Simulation summary

Q: What does r²SCAN give for Ca3Al2O6 [I4/mmm] (remark: without LO-TO splitting)?
A: The highest-frequency Γ mode without LO–TO splitting is 780 1/cm.

Experimentally, unstrained BaTiO3 (R3m) has a highest zone-centre phonon of 522 cm⁻¹ (single crystal, Raman scattering).
Q: What does GGA-PBEsol give for rhombohedral barium titanium oxide (biaxially strained by +1.6% in the (11-20) plane) (remark: without LO-TO splitting)?
A: The highest-frequency Γ mode without LO–TO splitting is 535 1/cm.

Q: What does optPBE-vdW give for GaSSbSe2 [P3m1] (remark: without LO-TO splitting)?
A: The highest-frequency Γ mode without LO–TO splitting is 225 1/cm.

Experimentally, Te (P3221) at ambient pressure has a highest zone-centre phonon of 141 cm⁻¹ (Raman at room temperature).
Q: What does r²SCAN give for tellurium [R-3] (under 0.5 GPa pressure) (remark: without LO-TO splitting)?
A: The highest-frequency Γ mode without LO–TO splitting is 136 1/cm.